DFT results

Calculations on hexagonal Mg2O8Ti3 (space group P63mc) with r²SCAN+rVV10 yield a volume of 11 Å³/atom.
With r²SCAN, we obtain for 1T-zirconium ditelluride (space group P-3m1) a root-mean-square Fermi velocity of 4.83 10⁵ m/s, a plasma frequency along a of 2.54 eV, a plasma frequency along b of 2.54 eV, a plasma frequency along c of 1.42 eV and a mean plasma frequency within the layers in r2SCAN of 2.54 eV.
Calculations on tetragonal AgIn3P2Te2 (space group P-4m2) with r²SCAN+rVV10 yield a density of 5.47 g/cm³, an energy above competing phases of 25 meV/atom and a cohesive energy of 3.22 eV/atom.
Calculations on orthorhombic Bi6Ca5Cl12O8 (space group Immm) with HSE06 yield an energy of formation of -1.9 eV/atom.
Calculations on spinel CdTe4Y2 with r²SCAN yield a density of 5.32 g/cm³, an energy above competing phases of 17 meV/atom and a cohesive energy of 3.99 eV/atom.
Calculations on ZrGeO4 (space group I41/a) with r²SCAN yield a volume of 11 Å³/atom. When it is measured, the volume is 10.41 Å³/atom (diffraction).
With r²SCAN, we obtain for tetragonal Al3LaZn (space group I4mm) a product of λ and the phonons' mean square energy in r2SCAN, with any correction for spin-orbit coupling of 129 meV² and a logarithmic mean energy of the phonons that couple of 17.3 meV.
Calculations on trigonal CoFeSi (space group P-3m1) (double counting: fixed, bands: r2scan, kelvin: 600, wavelength: 5000) with r²SCAN+DMFT at 600 K with a fixed double counting yield a paramagnet's gap in DMFT's optics of 0.0 eV, a reflectance at 5000 nm by DMFT of 80 %, an absorption coefficient at 5000 nm by DMFT of 22.6 per μm, a weight of the conductivity under 0.5 eV by DMFT, as a share of the bands' of 77 %, a solar absorptance of a flat surface by DMFT of 45 % and a daylight transmittance of a metal's 10 nm film by DMFT of 23 %.
Calculations on monoclinic Cu2S3SeSiZn (space group Pc) with r²SCAN yield a density of 4.40 g/cm³, an energy above competing phases of 11 meV/atom and a cohesive energy of 3.79 eV/atom.
With r²SCAN, we obtain for cubic Au2HfZn (space group Fm-3m) a theoretical band gap of 0.0 eV.
With HSE06, we obtain for NaCaSiO3(OH) (space group P21) a lattice thermal conductivity in its best direction at 300 K by the Boltzmann equation in HSE06 of 3.81 W/(m K).
With Meep, on r²SCAN+rVV10 with the gap of HSE06, we obtain for rhombohedral GePbS2 (space group R3m) a wire-grid extinction ratio at 193 nm of 10.7 dB and a wire-grid transmittance at 193 nm of 26 %.